Simulation summary

MGGAC run on Nb2SrBa3O9 in P-3m1, rhenium-for-niobium substitution, 16.7% Re doping finished: net spin magnetization integrated over the cell = 2.019 Bohr magnetons, largest local magnetic moment (spin contribution) = 1.460 Bohr magnetons
PET-MAD-S 1.6 (machine-learned potential) run on beta-Ta2N, bromine-for-nitrogen substitution (site 1 of 2), substitution level 1/9 finished: substitution energy = 8.38 eV
optPBE-vdW run on (100) MgSrGe surface in Pnma, 11.6 Å thick film finished: work function Φ = 4.23 eV
optB86b-vdW run on Sn4CdHgSe2Te4 in C2 finished: electronic density of states near the Fermi level (within about 0.4 eV) = 0.343 states/eV per atom
PBEsol run on MgSc2Mn in P4/mmm, neutral Mg vacancy, 32-atom cell finished: mean outward relaxation of the nearest neighbours around the defect = -0.008 angstrom, maximum host-atom displacement Δr_max = 0.078 angstrom
PBEsol run on Al3Rh2Fe in P4/mmm finished: lowest ω_opt(Γ) (< 0 if imaginary) = 126.4 1/cm
SevenNet-l3i5 (machine-learned potential) run on Co4Fe2MnTaAs4 in Pm finished: formation enthalpy = -0.27 eV/atom
LDA (VWN) run on Cu3Au-type SnPt3, nickel-for-tin substitution, substitution level 1/8 (remark: doubtful) finished: net spin magnetization integrated over the cell = 1.679 Bohr magnetons
HSE06+D3 run on NbBr2I2 in Immm finished: a-axis length = 7.576 angstrom, lattice constant b = 8.665 angstrom, c-axis lattice parameter = 10.27 angstrom
MACE-MPA-0 (machine-learned potential) run on (100) ZnMgO2 surface in Pmma, 6.4 Å thick film finished: surface energy = 0.75 J/m2
r2SCAN run on Mn3Ni in P63/mmc, (10-10) surface, 8.5 Å film finished: ⟨d_NN⟩ = 2.338 angstrom, film thickness t from the outermost nuclear positions = 6.991 angstrom, shortest interatomic distance = 2.280 angstrom
r2SCAN run on V2Ca3O8 in R-3m finished: lowest photon energy hν with α ≥ 10 μm⁻¹ = 4.149 eV, R(589 nm) = 13.67 %, RI at 589 nm = 2.173, absorption index k at 589 nm = 0.000, RI at 193 nm = 2.011, absorption index k at 193 nm = 1.043 [lab value: V2Ca3O8 (R3c): refractive index = 1.89 (single crystal)]
LDA run on Nb3Si5C8 in P3m1, antimony-for-silicon substitution (site 5 of 5), 20% Sb doping finished: electronic density of states near the Fermi level (within about 0.4 eV) = 0.293 states/eV per atom
MACE-MPA-0 (machine-learned potential) run on CuAlSTe in I212121, Si substituting for Al, 1 in 8 finished: substitution energy = 1.71 eV
r2SCAN run on Ga5In2P2As5 in P1, germanium-for-indium substitution (next to 4 As), substitution level 1/4 finished: a-axis length = 4.042 angstrom, lattice constant b = 7.026 angstrom, c-axis lattice parameter = 12.15 angstrom, mean dopant–neighbour distance over the 4 closest atoms = 2.520 angstrom, atomic volume change ΔΩ/Ω_0 = -0.230 %
PBEsol+DMFT run on Ag2Pt3Ti in P2/m finished: largest persistent d-electron local moment in the paramagnet = 0.100 Bohr magnetons, largest unscreened (instantaneous) d-shell local moment = 1.550 Bohr magnetons, quasiparticle mass enhancement 1/Z = 1.061
r2SCAN run on (110) GaIn2As3 surface in C2221, 11.3 Å thick film finished: E_vac − E_VBM = 4.83 eV
WC run on Co3Si2Ge in P-3m1 finished: average volume per atom = 11.1 Å^3/atom
HSE06 run on Ru3Pt5Al8 in Pm-3m (remark: doubtful: it includes the strain energy of another functional's geometry) finished: formation enthalpy = -1.10 eV/atom
LDA run on Sn4TiSe10 in C2/m, two-dimensional structure, 1-layer finished: electronic density of states near the Fermi level (within about 0.2 eV) = 0.154 states/eV per atom
r2SCAN run on MnZrGe, (001) slab, approximately 14 Å thick, indexed in the ordered unit cell, with Ti on the outermost Zr sites finished: electronic density of states near the Fermi level (within about 0.2 eV) = 0.460 states/eV per atom
r2SCAN run on In5P2As3 in I-4m2 finished: theoretical lowest direct bandgap = 0.422 eV [lab value: In5P2As3 (alloy, F-43m): band gap = 0.79 eV (film, 77 K, photoluminescence)]
PET-OMAD-S (machine-learned potential) run on V2CS2 in R-3m, selenium-for-sulfur substitution, substitution level 1/14 (remark: doubtful: it includes the strain energy of another functional's geometry) finished: substitution energy = 0.33 eV
HLE16 run on Lu2Ge2O7 in C2/m, (110) surface, 10.7 Å film finished: theoretical band gap = 4.84 eV